Computed values

Mn₆La₂SrGe₆ [I4/mmm, tetragonal] by r²SCAN, harmonic -> r2SCAN-calculated lowest optical vibrational frequency at Γ (minus sign for imaginary modes) 54 cm⁻¹, largest vibrational wavenumber at the Brillouin-zone centre (r2SCAN, LO shift omitted) 235 cm⁻¹, lowest r2SCAN phonon frequency at zone-boundary points q = G/2 (negative if imaginary) 29 cm⁻¹, r2SCAN imaginary soft-mode frequency (most negative value, 0 if none) 0 cm⁻¹, highest r2SCAN phonon frequency 238 cm⁻¹, mean phonon wavenumber at the r²SCAN level 155 cm⁻¹
Sn3SiO8 [P3221] by r²SCAN, harmonic -> r2SCAN-calculated lowest optical vibrational frequency at Γ (minus sign for imaginary modes) 18 cm⁻¹, largest vibrational wavenumber at the Brillouin-zone centre (r2SCAN, LO shift omitted) 996 cm⁻¹, lowest r2SCAN phonon frequency at zone-boundary points q = G/2 (negative if imaginary) -11 cm⁻¹, r2SCAN imaginary soft-mode frequency (most negative value, 0 if none) -11 cm⁻¹, highest r2SCAN phonon frequency 1024 cm⁻¹
pyrite-type ZnSe₂, element: Zn by r²SCAN, harmonic -> r2SCAN-calculated lowest optical vibrational frequency at Γ (minus sign for imaginary modes) 58 cm⁻¹, largest vibrational wavenumber at the Brillouin-zone centre (r2SCAN, LO shift omitted) 274 cm⁻¹, lowest r2SCAN phonon frequency at zone-boundary points q = G/2 (negative if imaginary) 53 cm⁻¹, r2SCAN imaginary soft-mode frequency (most negative value, 0 if none) 0 cm⁻¹, highest r2SCAN phonon frequency 274 cm⁻¹, mean phonon wavenumber at the r²SCAN level 134 cm⁻¹
Sc₂OSe₂ [Pnma, orthorhombic] by r²SCAN, harmonic -> r2SCAN-calculated lowest optical vibrational frequency at Γ (minus sign for imaginary modes) 36 cm⁻¹, largest vibrational wavenumber at the Brillouin-zone centre (r2SCAN, LO shift omitted) 531 cm⁻¹, lowest r2SCAN phonon frequency at zone-boundary points q = G/2 (negative if imaginary) 24 cm⁻¹, r2SCAN imaginary soft-mode frequency (most negative value, 0 if none) 0 cm⁻¹, highest r2SCAN phonon frequency 549 cm⁻¹, mean phonon wavenumber at the r²SCAN level 231 cm⁻¹
ZrGa₂O₅ [Pnma, orthorhombic] by r²SCAN, harmonic -> r2SCAN-calculated lowest optical vibrational frequency at Γ (minus sign for imaginary modes) 30 cm⁻¹, largest vibrational wavenumber at the Brillouin-zone centre (r2SCAN, LO shift omitted) 823 cm⁻¹, lowest r2SCAN phonon frequency at zone-boundary points q = G/2 (negative if imaginary) -23 cm⁻¹, r2SCAN imaginary soft-mode frequency (most negative value, 0 if none) -23 cm⁻¹, highest r2SCAN phonon frequency 824 cm⁻¹
CaCN₂ [R3̄m, rhombohedral] by r²SCAN, harmonic -> r2SCAN-calculated lowest optical vibrational frequency at Γ (minus sign for imaginary modes) 249 cm⁻¹, largest vibrational wavenumber at the Brillouin-zone centre (r2SCAN, LO shift omitted) 2070 cm⁻¹, lowest r2SCAN phonon frequency at zone-boundary points q = G/2 (negative if imaginary) 36 cm⁻¹, r2SCAN imaginary soft-mode frequency (most negative value, 0 if none) 0 cm⁻¹, highest r2SCAN phonon frequency 2222 cm⁻¹, mean phonon wavenumber at the r²SCAN level 550 cm⁻¹ [observed: highest zone-centre phonon = 2031 cm⁻¹ (powder, IR absorption)]
MgIn2N2 [R-3m] by r²SCAN, harmonic -> r2SCAN-calculated lowest optical vibrational frequency at Γ (minus sign for imaginary modes) 78 cm⁻¹, largest vibrational wavenumber at the Brillouin-zone centre (r2SCAN, LO shift omitted) 539 cm⁻¹, lowest r2SCAN phonon frequency at zone-boundary points q = G/2 (negative if imaginary) 43 cm⁻¹, r2SCAN imaginary soft-mode frequency (most negative value, 0 if none) 0 cm⁻¹, highest r2SCAN phonon frequency 570 cm⁻¹, mean phonon wavenumber at the r²SCAN level 287 cm⁻¹
SrZn2O3 [Cmc21] by r²SCAN, harmonic -> r2SCAN-calculated lowest optical vibrational frequency at Γ (minus sign for imaginary modes) 80 cm⁻¹, largest vibrational wavenumber at the Brillouin-zone centre (r2SCAN, LO shift omitted) 571 cm⁻¹, lowest r2SCAN phonon frequency at zone-boundary points q = G/2 (negative if imaginary) 16 cm⁻¹, r2SCAN imaginary soft-mode frequency (most negative value, 0 if none) 0 cm⁻¹, highest r2SCAN phonon frequency 579 cm⁻¹, mean phonon wavenumber at the r²SCAN level 286 cm⁻¹
Zr₃Y₂Si₄ [P2₁/c, monoclinic] by r²SCAN, harmonic -> r2SCAN-calculated lowest optical vibrational frequency at Γ (minus sign for imaginary modes) 118 cm⁻¹, largest vibrational wavenumber at the Brillouin-zone centre (r2SCAN, LO shift omitted) 362 cm⁻¹, lowest r2SCAN phonon frequency at zone-boundary points q = G/2 (negative if imaginary) 71 cm⁻¹, r2SCAN imaginary soft-mode frequency (most negative value, 0 if none) 0 cm⁻¹, highest r2SCAN phonon frequency 362 cm⁻¹, mean phonon wavenumber at the r²SCAN level 213 cm⁻¹
Ti₄O₅ [I4/m, tetragonal] by r²SCAN, harmonic -> r2SCAN-calculated lowest optical vibrational frequency at Γ (minus sign for imaginary modes) 46 cm⁻¹, largest vibrational wavenumber at the Brillouin-zone centre (r2SCAN, LO shift omitted) 605 cm⁻¹, lowest r2SCAN phonon frequency at zone-boundary points q = G/2 (negative if imaginary) -115 cm⁻¹, r2SCAN imaginary soft-mode frequency (most negative value, 0 if none) -115 cm⁻¹, highest r2SCAN phonon frequency 611 cm⁻¹
Mg2CdSe3 [Cc], element: Cd by r²SCAN+rVV10, harmonic -> r2SCAN-calculated lowest optical vibrational frequency at Γ (minus sign for imaginary modes) 42 cm⁻¹, largest vibrational wavenumber at the Brillouin-zone centre (r2SCAN, LO shift omitted) 302 cm⁻¹, lowest r2SCAN phonon frequency at zone-boundary points q = G/2 (negative if imaginary) 33 cm⁻¹, r2SCAN imaginary soft-mode frequency (most negative value, 0 if none) 0 cm⁻¹, highest r2SCAN phonon frequency 327 cm⁻¹, mean phonon wavenumber at the r²SCAN level 170 cm⁻¹
B20 RuGe by r²SCAN, harmonic -> r2SCAN-calculated lowest optical vibrational frequency at Γ (minus sign for imaginary modes) 120 cm⁻¹, largest vibrational wavenumber at the Brillouin-zone centre (r2SCAN, LO shift omitted) 298 cm⁻¹, lowest r2SCAN phonon frequency at zone-boundary points q = G/2 (negative if imaginary) 96 cm⁻¹, r2SCAN imaginary soft-mode frequency (most negative value, 0 if none) 0 cm⁻¹, highest r2SCAN phonon frequency 314 cm⁻¹, mean phonon wavenumber at the r²SCAN level 193 cm⁻¹
Al₂CaO₄ [Cmcm, orthorhombic] by r²SCAN, harmonic -> r2SCAN-calculated lowest optical vibrational frequency at Γ (minus sign for imaginary modes) 89 cm⁻¹, largest vibrational wavenumber at the Brillouin-zone centre (r2SCAN, LO shift omitted) 781 cm⁻¹, lowest r2SCAN phonon frequency at zone-boundary points q = G/2 (negative if imaginary) 59 cm⁻¹, r2SCAN imaginary soft-mode frequency (most negative value, 0 if none) 0 cm⁻¹, highest r2SCAN phonon frequency 853 cm⁻¹, mean phonon wavenumber at the r²SCAN level 429 cm⁻¹
ScAuS₂ [R3̄m, rhombohedral] by r²SCAN, harmonic -> r2SCAN-calculated lowest optical vibrational frequency at Γ (minus sign for imaginary modes) 77 cm⁻¹, largest vibrational wavenumber at the Brillouin-zone centre (r2SCAN, LO shift omitted) 416 cm⁻¹, lowest r2SCAN phonon frequency at zone-boundary points q = G/2 (negative if imaginary) 20 cm⁻¹, r2SCAN imaginary soft-mode frequency (most negative value, 0 if none) 0 cm⁻¹, highest r2SCAN phonon frequency 429 cm⁻¹, mean phonon wavenumber at the r²SCAN level 202 cm⁻¹
ordered W₀.₅Mo₀.₅B [Amm2, orthorhombic] by r²SCAN, harmonic -> r2SCAN-calculated lowest optical vibrational frequency at Γ (minus sign for imaginary modes) 184 cm⁻¹, largest vibrational wavenumber at the Brillouin-zone centre (r2SCAN, LO shift omitted) 685 cm⁻¹, lowest r2SCAN phonon frequency at zone-boundary points q = G/2 (negative if imaginary) 124 cm⁻¹, r2SCAN imaginary soft-mode frequency (most negative value, 0 if none) 0 cm⁻¹, highest r2SCAN phonon frequency 720 cm⁻¹, mean phonon wavenumber at the r²SCAN level 378 cm⁻¹
ZrCa₂O₄ [Pbam, orthorhombic] by r²SCAN, harmonic -> r2SCAN-calculated lowest optical vibrational frequency at Γ (minus sign for imaginary modes) 102 cm⁻¹, largest vibrational wavenumber at the Brillouin-zone centre (r2SCAN, LO shift omitted) 652 cm⁻¹, lowest r2SCAN phonon frequency at zone-boundary points q = G/2 (negative if imaginary) 69 cm⁻¹, r2SCAN imaginary soft-mode frequency (most negative value, 0 if none) 0 cm⁻¹, highest r2SCAN phonon frequency 658 cm⁻¹, mean phonon wavenumber at the r²SCAN level 329 cm⁻¹
CaCuGa4 [Cmcm], element: Ga by r²SCAN, harmonic -> r2SCAN-calculated lowest optical vibrational frequency at Γ (minus sign for imaginary modes) 58 cm⁻¹, largest vibrational wavenumber at the Brillouin-zone centre (r2SCAN, LO shift omitted) 241 cm⁻¹, lowest r2SCAN phonon frequency at zone-boundary points q = G/2 (negative if imaginary) 39 cm⁻¹, r2SCAN imaginary soft-mode frequency (most negative value, 0 if none) 0 cm⁻¹, highest r2SCAN phonon frequency 249 cm⁻¹, mean phonon wavenumber at the r²SCAN level 138 cm⁻¹
Sb2Se2S [R-3m], element: Sb by r²SCAN+rVV10, harmonic -> r2SCAN-calculated lowest optical vibrational frequency at Γ (minus sign for imaginary modes) 48 cm⁻¹, largest vibrational wavenumber at the Brillouin-zone centre (r2SCAN, LO shift omitted) 225 cm⁻¹, lowest r2SCAN phonon frequency at zone-boundary points q = G/2 (negative if imaginary) 18 cm⁻¹, r2SCAN imaginary soft-mode frequency (most negative value, 0 if none) 0 cm⁻¹, highest r2SCAN phonon frequency 252 cm⁻¹, mean phonon wavenumber at the r²SCAN level 117 cm⁻¹
BiAlB₂O₆ [R3̄, rhombohedral] by r²SCAN, harmonic -> r2SCAN-calculated lowest optical vibrational frequency at Γ (minus sign for imaginary modes) 120 cm⁻¹, largest vibrational wavenumber at the Brillouin-zone centre (r2SCAN, LO shift omitted) 1264 cm⁻¹, lowest r2SCAN phonon frequency at zone-boundary points q = G/2 (negative if imaginary) 61 cm⁻¹, r2SCAN imaginary soft-mode frequency (most negative value, 0 if none) 0 cm⁻¹, highest r2SCAN phonon frequency 1387 cm⁻¹, mean phonon wavenumber at the r²SCAN level 538 cm⁻¹
In₄Ag₂Li [P4/mmm, tetragonal] by r²SCAN, harmonic -> r2SCAN-calculated lowest optical vibrational frequency at Γ (minus sign for imaginary modes) 33 cm⁻¹, largest vibrational wavenumber at the Brillouin-zone centre (r2SCAN, LO shift omitted) 268 cm⁻¹, lowest r2SCAN phonon frequency at zone-boundary points q = G/2 (negative if imaginary) -10 cm⁻¹, r2SCAN imaginary soft-mode frequency (most negative value, 0 if none) -10 cm⁻¹, highest r2SCAN phonon frequency 278 cm⁻¹
InNiDy [P6̄2m, hexagonal], element: Ni by r²SCAN, harmonic -> r2SCAN-calculated lowest optical vibrational frequency at Γ (minus sign for imaginary modes) 75 cm⁻¹, largest vibrational wavenumber at the Brillouin-zone centre (r2SCAN, LO shift omitted) 200 cm⁻¹, lowest r2SCAN phonon frequency at zone-boundary points q = G/2 (negative if imaginary) 45 cm⁻¹, r2SCAN imaginary soft-mode frequency (most negative value, 0 if none) 0 cm⁻¹, highest r2SCAN phonon frequency 214 cm⁻¹, mean phonon wavenumber at the r²SCAN level 117 cm⁻¹
InZr₂N [P6₃/mmc, hexagonal], element: In by r²SCAN, harmonic -> r2SCAN-calculated lowest optical vibrational frequency at Γ (minus sign for imaginary modes) 66 cm⁻¹, largest vibrational wavenumber at the Brillouin-zone centre (r2SCAN, LO shift omitted) 507 cm⁻¹, lowest r2SCAN phonon frequency at zone-boundary points q = G/2 (negative if imaginary) 38 cm⁻¹, r2SCAN imaginary soft-mode frequency (most negative value, 0 if none) 0 cm⁻¹, highest r2SCAN phonon frequency 515 cm⁻¹, mean phonon wavenumber at the r²SCAN level 237 cm⁻¹
InY₃O₆ [Ia3̄, cubic] by r²SCAN, harmonic -> r2SCAN-calculated lowest optical vibrational frequency at Γ (minus sign for imaginary modes) 105 cm⁻¹, largest vibrational wavenumber at the Brillouin-zone centre (r2SCAN, LO shift omitted) 587 cm⁻¹, lowest r2SCAN phonon frequency at zone-boundary points q = G/2 (negative if imaginary) 67 cm⁻¹, r2SCAN imaginary soft-mode frequency (most negative value, 0 if none) 0 cm⁻¹, highest r2SCAN phonon frequency 612 cm⁻¹, mean phonon wavenumber at the r²SCAN level 317 cm⁻¹
RuLiF₆ [R3̄, rhombohedral] by harmonic phonons (r²SCAN, with PBEsol+U's Born charges) -> r2SCAN-calculated lowest optical vibrational frequency at Γ (minus sign for imaginary modes) 103 cm⁻¹, largest vibrational wavenumber at the Brillouin-zone centre (r2SCAN, LO shift omitted) 663 cm⁻¹, lowest r2SCAN phonon frequency at zone-boundary points q = G/2 (negative if imaginary) 66 cm⁻¹, r2SCAN imaginary soft-mode frequency (most negative value, 0 if none) 0 cm⁻¹, highest r2SCAN phonon frequency 724 cm⁻¹, mean phonon wavenumber at the r²SCAN level 317 cm⁻¹
Mg₂Ge₃O₈ [C2/m, monoclinic] by r²SCAN, harmonic -> r2SCAN-calculated lowest optical vibrational frequency at Γ (minus sign for imaginary modes) 176 cm⁻¹, largest vibrational wavenumber at the Brillouin-zone centre (r2SCAN, LO shift omitted) 770 cm⁻¹, lowest r2SCAN phonon frequency at zone-boundary points q = G/2 (negative if imaginary) 35 cm⁻¹, r2SCAN imaginary soft-mode frequency (most negative value, 0 if none) 0 cm⁻¹, highest r2SCAN phonon frequency 794 cm⁻¹, mean phonon wavenumber at the r²SCAN level 427 cm⁻¹
InRb₂Ge₄As₇ [Cm, monoclinic] by r²SCAN, harmonic -> r2SCAN-calculated lowest optical vibrational frequency at Γ (minus sign for imaginary modes) 34 cm⁻¹, largest vibrational wavenumber at the Brillouin-zone centre (r2SCAN, LO shift omitted) 286 cm⁻¹, lowest r2SCAN phonon frequency at zone-boundary points q = G/2 (negative if imaginary) 18 cm⁻¹, r2SCAN imaginary soft-mode frequency (most negative value, 0 if none) 0 cm⁻¹, highest r2SCAN phonon frequency 286 cm⁻¹, mean phonon wavenumber at the r²SCAN level 146 cm⁻¹
Ti₄N₅ [I4/m, tetragonal] by r²SCAN, harmonic -> r2SCAN-calculated lowest optical vibrational frequency at Γ (minus sign for imaginary modes) 92 cm⁻¹, largest vibrational wavenumber at the Brillouin-zone centre (r2SCAN, LO shift omitted) 640 cm⁻¹, lowest r2SCAN phonon frequency at zone-boundary points q = G/2 (negative if imaginary) 84 cm⁻¹, r2SCAN imaginary soft-mode frequency (most negative value, 0 if none) 0 cm⁻¹, highest r2SCAN phonon frequency 718 cm⁻¹, mean phonon wavenumber at the r²SCAN level 407 cm⁻¹
Ti2CSb [P63/mmc] by r²SCAN, harmonic -> r2SCAN-calculated lowest optical vibrational frequency at Γ (minus sign for imaginary modes) 80 cm⁻¹, largest vibrational wavenumber at the Brillouin-zone centre (r2SCAN, LO shift omitted) 586 cm⁻¹, lowest r2SCAN phonon frequency at zone-boundary points q = G/2 (negative if imaginary) 48 cm⁻¹, r2SCAN imaginary soft-mode frequency (most negative value, 0 if none) 0 cm⁻¹, highest r2SCAN phonon frequency 586 cm⁻¹, mean phonon wavenumber at the r²SCAN level 288 cm⁻¹
Ca4Te3S [P4/mmm], element: S by r²SCAN+rVV10, harmonic -> r2SCAN-calculated lowest optical vibrational frequency at Γ (minus sign for imaginary modes) 49 cm⁻¹, largest vibrational wavenumber at the Brillouin-zone centre (r2SCAN, LO shift omitted) 266 cm⁻¹, lowest r2SCAN phonon frequency at zone-boundary points q = G/2 (negative if imaginary) 30 cm⁻¹, r2SCAN imaginary soft-mode frequency (most negative value, 0 if none) 0 cm⁻¹, highest r2SCAN phonon frequency 305 cm⁻¹, mean phonon wavenumber at the r²SCAN level 138 cm⁻¹
Ca3ZnGe3 [Imm2] by r²SCAN, harmonic -> r2SCAN-calculated lowest optical vibrational frequency at Γ (minus sign for imaginary modes) 63 cm⁻¹, largest vibrational wavenumber at the Brillouin-zone centre (r2SCAN, LO shift omitted) 262 cm⁻¹, lowest r2SCAN phonon frequency at zone-boundary points q = G/2 (negative if imaginary) 38 cm⁻¹, r2SCAN imaginary soft-mode frequency (most negative value, 0 if none) 0 cm⁻¹, highest r2SCAN phonon frequency 264 cm⁻¹, mean phonon wavenumber at the r²SCAN level 149 cm⁻¹
MgZr5Ru6 [Immm] by r²SCAN, harmonic -> r2SCAN-calculated lowest optical vibrational frequency at Γ (minus sign for imaginary modes) 116 cm⁻¹, largest vibrational wavenumber at the Brillouin-zone centre (r2SCAN, LO shift omitted) 294 cm⁻¹, lowest r2SCAN phonon frequency at zone-boundary points q = G/2 (negative if imaginary) 66 cm⁻¹, r2SCAN imaginary soft-mode frequency (most negative value, 0 if none) 0 cm⁻¹, highest r2SCAN phonon frequency 310 cm⁻¹, mean phonon wavenumber at the r²SCAN level 180 cm⁻¹
Al₂Ag₁₀Ca [Immm, orthorhombic] by r²SCAN, harmonic -> r2SCAN-calculated lowest optical vibrational frequency at Γ (minus sign for imaginary modes) 21 cm⁻¹, largest vibrational wavenumber at the Brillouin-zone centre (r2SCAN, LO shift omitted) 297 cm⁻¹, lowest r2SCAN phonon frequency at zone-boundary points q = G/2 (negative if imaginary) -11 cm⁻¹, r2SCAN imaginary soft-mode frequency (most negative value, 0 if none) -11 cm⁻¹, highest r2SCAN phonon frequency 297 cm⁻¹